Calculated properties

According to r2SCAN meta-GGA, NaAlSe$_{2}$ [C2, #5] (uniaxial [010] strain of -1.2%) has a static k value of 4.5.

According to GGA-PBEsol, ordered Mg$_{0.5}$Cd$_{0.25}$Hg$_{0.25}$S$_{0.5}$Se$_{0.5}$ [Pmm2, #25] (+3% biaxial strain in (010), no Poisson relaxation) (remark: doubtful) has a static k value of 11.5.

At the GGA-PBEsol level, Ga3AlP2As2 [Pmm2] (at 1.5 GPa) (remark: doubtful) shows a static k value of 12.9.

According to r2SCAN meta-GGA, ordered Ba$_{0.5}$Sr$_{0.5}$Al$_{2}$O$_{4}$ [P1, #1] has a static k value of 10.9.

At the GGA-PBEsol level, Y$_{2}$VAsO$_{8}$ [I-4m2, #119] shows a static k value of 10.7.

According to N12, FrCs$_{3}$Cl$_{4}$ [Cmmm, #65] has a static k value of 6.2.

According to r2SCAN meta-GGA, CdCN$_{2}$ (cadmium cyanamide) [R-3m, #166] (-1% biaxial strain parallel to (0001)) has a static k value of 10.8.

At the GGA-PBEsol level, Sr$_{2}$GaO$_{3}$H [I4mm, #107] shows a static k value of 15.4.

At the GGA-PBEsol level, Al$_{6}$AsN$_{5}$ [P31m, #157] shows a static k value of 11.5.

At the r2SCAN meta-GGA level, InVO$_{4}$ (indium vanadate) [I4$_{1}$/amd, #141] (remark: doubtful: two programs disagree under PBEsol) shows a static k value of 20.3.

According to GGA-PBEsol, Rb$_{2}$SrMgBi$_{2}$ [P-4m2, #115] (remark: doubtful) has a static k value of 14.9.

At the r2SCAN+D3(BJ)-ATM level, ZnTe (zinc telluride) [P6$_{3}$mc, #186] shows a static k value of 10.3. Measurements on ZnTe (F-43m) find a static permittivity of 10.1.

According to r2SCAN+D4, Ba$_{2}$ZnH$_{6}$ [P-3m1, #164] (-1.2% biaxial strain parallel to (0001)) has a static k value of 14.8.

At the r2SCAN meta-GGA level, Sr$_{2}$SeH$_{2}$ [I4/mmm, #139] (shear strain of +4.5% between the [110] and [001] directions) shows a static k value of 12.5.

According to GGA-PBEsol, KClF2 [C2/m] has a static k value of 6.2.

According to GGA-PBEsol, trigonal WSnBaO6 [P312, trigonal] (on the lattice of SrSnWO6) has a static k value of 15.7.

According to r2SCAN meta-GGA, Lu$_{3}$InC$_{6}$N$_{12}$ [R3, #146] has a static k value of 8.6.

At the r2SCAN meta-GGA level, ZnSnO$_{2}$ [I4mm, #107] shows a static k value of 10.2.

At the r2SCAN meta-GGA level, RbICl$_{2}$ (rubidium dichloroiodide) [P6$_{3}$/mmc, #194] shows a static k value of 5.2.

According to GAM, NaGeCl$_{3}$ [R3c, #161] (+1.5% biaxial strain parallel to (0001)) has a static k value of 5.7.

At the GAM level, AgAlO$_{2}$ (silver aluminate) [P6$_{3}$/mmc, #194] shows a static k value of 11.1.

According to r2SCAN meta-GGA, Sr$_{2}$CN$_{2}$BrI [Cm, #8] has a static k value of 7.2.

At the GGA-PBEsol level, Ba$_{2}$ScAgO$_{4}$ [P4/mmm, #123] shows a static k value of 20.6.

According to r2SCAN meta-GGA, TlSbTeO$_{6}$ [P312, #149] (+2% biaxial strain in (0001), no Poisson relaxation) has a static k value of 11.4.